crystal	space group	system	theory	remark	result	experimental value
trigonal HfZrAlN3	P3m1	-	PET-OMat-S (machine-learned potential)	-	elastic constant C44 146.5 GPa; highest zone-centre vibration of the computed cell 651.2 cm⁻¹; Poisson's ratio (Hill average) 0.255; longitudinal speed of sound in a polycrystal 7.067 km/s; transverse speed of sound in a polycrystal 4.056 km/s; elastic Debye temperature 605.0 K	-
tetragonal Li4Na2HgPb	P4/mmm	-	PET-OMAD-S (machine-learned potential)	-	elastic constant C44 14.55 GPa; Poisson's ratio (Hill average) 0.297; longitudinal speed of sound in a polycrystal 2.648 km/s; transverse speed of sound in a polycrystal 1.423 km/s; elastic Debye temperature 173.1 K	-
rhombohedral Bi2PbSnO6	R-3	-	MACE-MPA-0 (machine-learned potential)	-	elastic constant C44 30.72 GPa; Poisson's ratio (Hill average) 0.307; longitudinal speed of sound in a polycrystal 3.653 km/s; transverse speed of sound in a polycrystal 1.927 km/s; elastic Debye temperature 249.1 K	-
half-Heusler TiNiSb	-	-	PBEsol	-	elastic constant C44 63.66 GPa; Poisson's ratio (Hill average) 0.304; longitudinal speed of sound in a polycrystal 5.525 km/s; transverse speed of sound in a polycrystal 2.931 km/s; elastic Debye temperature 380.2 K	-
trigonal TiMoN2	P-3m1	-	PET-OMat-S (machine-learned potential)	-	elastic constant C44 211.4 GPa; Poisson's ratio (Hill average) 0.246; longitudinal speed of sound in a polycrystal 8.678 km/s; transverse speed of sound in a polycrystal 5.034 km/s; elastic Debye temperature 774.1 K	-
cubic ordered PbTi0.5Zr0.5O3	Fm-3m	-	PBE	-	elastic constant C44 2.10 GPa; Poisson's ratio (Hill average) 0.440	-
rhombohedral ordered In0.4Ga0.6N	R3m	-	GFN1-xTB (tight binding)	-	elastic constant C44 36.76 GPa; Poisson's ratio (Hill average) 0.301; Vickers hardness (empirical estimate) 6.222 GPa; longitudinal speed of sound in a polycrystal 4.975 km/s; transverse speed of sound in a polycrystal 2.656 km/s; elastic Debye temperature 362.5 K	-
rhombohedral ordered In0.5Al0.5N	R-3m	-	PET-OMat-S (machine-learned potential)	-	elastic constant C44 104.5 GPa; Poisson's ratio (Hill average) 0.241; longitudinal speed of sound in a polycrystal 7.256 km/s; transverse speed of sound in a polycrystal 4.239 km/s; elastic Debye temperature 635.2 K	-
cubic AuAgMg2	Fm-3m	-	PBEsol	-	elastic constant C44 59.29 GPa; Poisson's ratio (Hill average) 0.328	-
tetragonal ordered HgS0.4Se0.6	I-4m2	-	Stillinger-Weber (force field)	-	elastic constant C44 25.10 GPa; Poisson's ratio (Hill average) 0.340; longitudinal speed of sound in a polycrystal 3.255 km/s; transverse speed of sound in a polycrystal 1.604 km/s; elastic Debye temperature 179.0 K	-
tetragonal ordered ZrGe0.5Si0.5S	P-4m2	-	BLYP	doubtful	elastic constant C44 66.55 GPa; Poisson's ratio (Hill average) 0.228; longitudinal speed of sound in a polycrystal 6.224 km/s; transverse speed of sound in a polycrystal 3.695 km/s; elastic Debye temperature 460.2 K	-
trigonal MgCo2O3	P3m1	-	rigid-ion Morse (force field)	not the ground state	elastic constant C44 28.05 GPa; Poisson's ratio (Hill average) 0.377; longitudinal speed of sound in a polycrystal 6.086 km/s; transverse speed of sound in a polycrystal 2.706 km/s; elastic Debye temperature 396.5 K	-
tetragonal YAg2B2C	I4/mmm	-	PET-OMat-S (machine-learned potential)	-	elastic constant C44 19.37 GPa; Poisson's ratio (Hill average) 0.403; longitudinal speed of sound in a polycrystal 4.920 km/s; transverse speed of sound in a polycrystal 1.980 km/s; elastic Debye temperature 278.1 K	-
trigonal Ga2AlN3	P3m1	-	MACE-MPA-0 (machine-learned potential)	-	elastic constant C44 87.46 GPa	-
tetragonal ScBN2	P4/mmm	at 6 GPa	SevenNet-0 (machine-learned potential)	-	elastic constant C44 100.0 GPa	-
Ge4TeSe3	R3m	-	PBEsol	-	elastic constant C44 39.96 GPa; Poisson's ratio (Hill average) 0.225; longitudinal speed of sound in a polycrystal 3.911 km/s; transverse speed of sound in a polycrystal 2.329 km/s; elastic Debye temperature 270.0 K	-
trigonal ScInGa2O6	P3m1	-	SevenNet-0 (machine-learned potential)	-	elastic constant C44 62.94 GPa; Poisson's ratio (Hill average) 0.367; longitudinal speed of sound in a polycrystal 6.453 km/s; transverse speed of sound in a polycrystal 2.954 km/s; elastic Debye temperature 433.4 K	-
HgSnGeO	R3m	-	SevenNet-l3i5 (machine-learned potential)	-	elastic constant C44 13.48 GPa; Poisson's ratio (Hill average) 0.380; longitudinal speed of sound in a polycrystal 2.905 km/s; transverse speed of sound in a polycrystal 1.280 km/s; elastic Debye temperature 147.9 K	-
tetragonal ScMgBiSb	P4/nmm	-	PET-OMat-S (machine-learned potential)	-	elastic constant C44 20.10 GPa	-
CoAuCu	P3m1	-	EAM (force field)	-	elastic constant C44 36.88 GPa; highest zone-centre vibration of the computed cell 241.7 cm⁻¹	-
trigonal InGa2As3	P3m1	-	GFN1-xTB (tight binding)	-	elastic constant C44 20.10 GPa; Poisson's ratio (Hill average) 0.325; Vickers hardness (empirical estimate) 3.540 GPa; longitudinal speed of sound in a polycrystal 4.093 km/s; transverse speed of sound in a polycrystal 2.084 km/s; elastic Debye temperature 239.2 K	-
tetragonal ordered Hf0.2Ti0.8N	I4/m	-	GFN1-xTB (tight binding)	-	elastic constant C44 100.8 GPa	-
rhombohedral LuMnNi4In2	R-3m	-	PET-OMat-S (machine-learned potential)	-	elastic constant C44 22.24 GPa	-
rhombohedral IrCo2NiSi8	R3m	-	SevenNet-l3i5 (machine-learned potential)	-	elastic constant C44 27.47 GPa; Poisson's ratio (Hill average) 0.428; longitudinal speed of sound in a polycrystal 5.687 km/s; transverse speed of sound in a polycrystal 2.023 km/s; elastic Debye temperature 287.0 K	-
Pt	Fm-3m	-	PBEsol	-	elastic constant C44 78.12 GPa; melting point 1868 K; Poisson's ratio (Hill average) 0.394; longitudinal speed of sound in a polycrystal 4.186 km/s; transverse speed of sound in a polycrystal 1.750 km/s; elastic Debye temperature 238.8 K	C44 = 73.4 GPa (single crystal, 300 K, inelastic X-ray scattering), melting point = 1769 °C (freezing point), Poisson's ratio = 0.39 (298 K), longitudinal speed of sound = 3.96 km/s (polycrystal, 293 K), transverse speed of sound = 1730 m/s (293 K), Debye temperature = 225 K
cubic MoCd3	Pm-3m	-	r2SCAN	-	elastic constant C44 70.38 GPa; Poisson's ratio (Hill average) 0.296; longitudinal speed of sound in a polycrystal 4.437 km/s; transverse speed of sound in a polycrystal 2.390 km/s; elastic Debye temperature 299.1 K	-
rhombohedral Lu2O3	R-3	-	CHGNet 0.3.0 (machine-learned potential)	-	elastic constant C44 52.34 GPa; Poisson's ratio (Hill average) 0.273; longitudinal speed of sound in a polycrystal 4.717 km/s; transverse speed of sound in a polycrystal 2.638 km/s; elastic Debye temperature 358.9 K	Lu2O3 (Ia-3): Poisson's ratio = 0.3 (ceramic); Lu2O3 (Mn2O3 type, Ia-3): longitudinal speed of sound = 5.073 km/s (polycrystal, 293 K, 96% dense, resonance), transverse speed of sound = 2.772 km/s (polycrystal, 293 K, 96% dense, resonance), Debye temperature = 376.1 K (polycrystal, 293 K, from elastic constants, 96% dense)
Hg6SeS2Te3	P31m	-	PET-OMat-S (machine-learned potential)	-	elastic constant C44 10.11 GPa; Poisson's ratio (Hill average) 0.356; longitudinal speed of sound in a polycrystal 2.732 km/s; transverse speed of sound in a polycrystal 1.291 km/s; elastic Debye temperature 135.5 K	-
rhombohedral ScBi2FeO6	R3	-	SevenNet-l3i5 (machine-learned potential)	-	elastic constant C44 43.66 GPa; Poisson's ratio (Hill average) 0.308; longitudinal speed of sound in a polycrystal 4.657 km/s; transverse speed of sound in a polycrystal 2.454 km/s; elastic Debye temperature 343.5 K	-
trigonal AgCuAl3	P3m1	-	PET-OMat-S (machine-learned potential)	-	elastic constant C44 20.85 GPa; Poisson's ratio (Hill average) 0.391; longitudinal speed of sound in a polycrystal 4.785 km/s; transverse speed of sound in a polycrystal 2.024 km/s; elastic Debye temperature 267.3 K	-
NbN	Fm-3m	on the lattice of ZrN	r2SCAN	-	elastic constant C44 60.38 GPa; Poisson's ratio (Hill average) 0.318; longitudinal speed of sound in a polycrystal 6.613 km/s; transverse speed of sound in a polycrystal 3.418 km/s; elastic Debye temperature 496.7 K	unstrained NbN (Fm-3m): C44 = 117 GPa (295 K, neutron scattering), Poisson's ratio = 0.26 (sound velocity), Debye temperature = 363 K (calorimetric, heat capacity); unstrained NbN (hexagonal epsilon-NbN, P63/mmc): longitudinal speed of sound = 8.77 km/s (ceramic, 300 K, ultrasonic interferometry), transverse speed of sound = 4.91 km/s (ceramic, 300 K, ultrasonic interferometry)
rock-salt HgS	Fm-3m	on the lattice of CdS	PBEsol	-	elastic constant C44 24.21 GPa; Poisson's ratio (Hill average) 0.383; longitudinal speed of sound in a polycrystal 3.713 km/s; transverse speed of sound in a polycrystal 1.618 km/s; elastic Debye temperature 201.8 K	unstrained HgS (cinnabar, P3121): longitudinal speed of sound = 2.4 km/s, transverse speed of sound = 1.27 km/s; unstrained HgS (phase not stated): Debye temperature = 152 K (calorimetric, extrapolated to 0 K)